Simulation summary

At the r²SCAN level, Ge3 Si1 Sn4 (Cm, monoclinic) (+0.5% uniaxial strain parallel to [001]) shows a longest Sn–X distance (X = first-shell neighbor) of 2.847 Å and an avg. transverse strain ε$_T$ of -0.103 %.
At the PBEsol level, Cr3 N2 (R$\bar{3}$m, rhombohedral) (-0.8% uniaxial strain parallel to [1$\bar{1}$00]) shows a D(E) averaged from about 0.2 eV below to about 0.2 eV above E$_F$ of 0.734 states/eV per atom, an elastic strain energy of 0.845 meV atom⁻¹ and a longitudinal stress in uniaxial tension (+) or compression (−) of -4.194 GPa.
At the DSH level, Cd2 Mg1 Se6 Zn3 (P3m1, trigonal) shows a calculated minimum direct band gap of 2.474 eV.
At the PBEsol+D3 level, silver(III) oxide (Fdd2, orthorhombic) (-1% biaxial strain parallel to (100)) shows a calculated minimum direct band gap of 0.792 eV.
According to HSE06+D3, Br1 H3 S1 (R3m, rhombohedral) (+1.5% uniaxial strain parallel to [1$\bar{1}$00]) has an avg. transverse strain ε$_T$ of -0.755 %.
According to r²SCAN, Ba2BiTaO6 (R-3) has a unit-cell edge length a of 6.094 Å, a c-axis lattice parameter of 14.72 Å, a ρ$_{calc}$ of 8.005 g cm⁻³ and a mean NN distance of 2.177 Å.
According to optB86b-vdW, C1 Sn1 Zr2 (R$\bar{3}$m, rhombohedral) (in the unit cell of Ti$_2$CSn) has a D(E) averaged from about 0.2 eV below to about 0.2 eV above E$_F$ of 0.372 states/eV per atom and an avg. Fermi velocity v$_F$ of 5.294 10⁵ m/s.
According to rVV10, Ca2PbBr6 (C2/m) has a mean atomic volume of 33.5 A^3/atom.
At the AM05 level, Zr2CuAl (I4/mmm) shows a mean atomic volume of 17.7 A^3/atom.
According to PBEsol, BeZn5S4Se2 (P3m1) has a formation energy of -0.79 eV/atom.
According to B3LYP, CdTiWO6 (P312) has a calculated band gap E$_g$ of 4.49 eV.
At the PBEsol level, Mg2Hg2ZnS5 (I-4m2) shows a direction-averaged hole mass m$_h$ (harmonic mean) of 0.371 m_0.
According to LAK, Ge4 S6 Se1 Te1 (R3m, rhombohedral) has a D(E) averaged from about 0.4 eV below to about 0.4 eV above E$_F$ of 0.197 states/eV per atom.
According to r²SCAN, O4 Sn1 Ti1 (Pmma, orthorhombic) (2:2 superlattice) has a mean atomic volume of 12.6 A^3/atom.
At the DSH level, Be2 Sn1 Te5 Zn2 (Imm2, orthorhombic) shows a calculated band gap E$_g$ of 1.11 eV.
According to HSE06+D3(BJ), zinc-blende BeSe (F-43m) has a calculated minimum direct band gap of 5.528 eV. When it is measured, the smallest direct gap is 5.5 eV (zincblende, direct gap at zone centre).
At the OFR2 level, scandium monosulfide (P6$_3$/mmc, hexagonal) shows a calculated band gap E$_g$ of 0.00 eV. As measured, ScS (Fm-3m) has a band gap of 0 eV (metallic, no gap).
According to PBEsol, Ba1 Ga1 Ir1 Sr1 (R3m, rhombohedral) has a lowest zone-centre optic mode frequency (negative when imaginary) of 56.91 cm⁻¹.
According to LDA, YbAg2Si2 (Fmmm) has a calculated band gap E$_g$ of 0.00 eV.
At the r²SCAN level, Mg2 S1 Te3 Zn2 (Pm, monoclinic) shows a calculated minimum direct band gap of 1.102 eV.
According to r²SCAN, ZnGa2SiP4 (I-42m) has a mean atomic volume of 19.6 A^3/atom.
According to PBEsol, Pr2Fe3CuB4 (C222) has a D(E) averaged from about 0.2 eV below to about 0.2 eV above E$_F$ of 1.438 states/eV per atom, a spin polarisation in the vicinity of the Fermi level of 61.73 %, a largest single-site spin moment (m$_{max}$) of 1.791 μB, a G$_{Hill}$ of 80.40 GPa, a Young's modulus (Voigt–Reuss–Hill average) of 196.2 GPa and an isotropic Poisson ratio (VRH) of 0.220.
At the optB86b-vdW level, As1 Sn1 Sr1 (Cmcm, orthorhombic) (remark: doubtful: it includes the strain energy of another functional's geometry) shows a formation energy of -0.66 eV/atom.
According to rVV10, S4 Sn3 Te4 Ti1 (P2/m, monoclinic) (remark: doubtful: the cell and its end members may not have kept one structure) has an enthalpy of mixing ΔH$_{mix}$ from the P2/m end members TiSn$_3$S$_8$ and TiSn$_3$Te$_8$ of 23.43 meV atom⁻¹.